DFT results

formula  symmetry  system  functional  remark  calculated minimum direct band gap [eV]  measured
Cd2PbO4 (cadmium lead oxide)  Pbam  -  MN12-SX  -  1.347  -
alpha-quartz germanium oxide  P3_121  -0.75% uniaxial strain along [1-100]  vdW-DF3-opt2  -  3.546  unstrained GeO2 (hexagonal, quartz type, P3121): band gap 6.6 eV
β-arsenic(III) telluride  R-3m  +2.4% uniaxial strain along [0001], other dimensions held  HSE06+D3  -  0.557  unstrained As2Te3 (C2/m): band gap 1.0 eV (298 K)
digallium pentatelluride (Ga2Te5)  I4/m  +2% uniaxial strain along [100]  GW (G₀W₀@HSE06)  -  2.023  Ga2Te5 (I4/m): smallest direct gap 1.36 eV (film, optical absorption corrected for scattering)
HgCN2  R-3m  -  B3PW91  -  2.540  -
4BS (Pb5SO8)  -  -2% biaxial strain in the (001) plane  HSE06 hybrid DFT  -  3.359  -
C5H5NO3  Pnma  at 4 GPa  HSE06+D3(BJ)  -  4.722  -
strontium tungsten oxide (SrWO4)  I4_1/amd  on the lattice of BaWO4  GW (G₀W₀@r2SCAN)  -  7.054  -
ZnH12TeO9  R3  at 3 GPa  HSE06 hybrid DFT  -  5.916  -
LiZn2GaS4 (lithium zinc gallium sulfide)  I-42m  -1.6% biaxial strain in the (100) plane  WC  -  2.582  -
GeSc2HfO6  P-6m2  on the lattice of CdSc2HfO6  HSE06 hybrid DFT  doubtful  0.571  -
CaZrN2 (calcium zirconium nitride)  R-3m  on the lattice of SrZrN2  evGW0@r2SCAN  -  2.125  -
carbon bisulfide (CS2)  Cmce  -1.6% biaxial strain in the (001) plane  rVV10  -  2.701  -
Ga4AlNP4  P1  -2.4% biaxial strain in the (001) plane, other dimensions held  DFT (PBEsol)  -  1.649  -
neon (Ne)  Fm-3m  -  DFT-LDA  -  12.00  Ne (Fm-3m): band gap 21.58 eV (at an unstated temperature, by optical transmission, on a film)
Al2Cd2S4Se  P-3m1  -  Hartree-Fock  -  7.577  -
In3AgAs2S2  P-4m2  -  TPSSh  -  0.555  -
V2NbTaPbO11  R3m  -  HSE06 hybrid DFT  -  3.856  -
Ti6Ga2O  Fm-3m  -  DFT (PBEsol)  doubtful: the gap is so narrow that the bands may be crossed or inverted  0.145  -
C3H20N4Se10  Fmm2  on the lattice of C3H20N4S10  HSE06+D3  -  1.904  -
Sr2Ca2AsBiO  I4mm  on the lattice of Sr2Ca2SbBiO  DFT-LDA  -  1.116  -
Hf2N2Se  P6_3/mmc  +1.6% biaxial strain in the (0001) plane, other dimensions held  DD-PBE0  -  2.417  -
Sr2TeSe2  I4/mmm  at 2 GPa  DFT (PBEsol)  -  1.494  -
BaPb4Te5 (barium lead telluride)  Immm  -  sX-LDA  -  1.465  -